| Formula | Symmetry | System | experiment | Functional | Result |
|---|---|---|---|---|---|
| MoN | P63/mmc | -3% biaxial strain in the (0001) plane | - | DFT-PBE | strain perpendicular to the (0001) plane 1.740 % |
| vacancy-ordered double perovskite Cs2TeCl6 | Fm-3m | +2% biaxial strain in the (001) plane | unstrained Cs2TeCl6 (Fm-3m): optical gap = 2.51 eV (powder, optical absorption edge) | GW (G0W0@PBE) | theoretical band gap Eg 4.25 eV |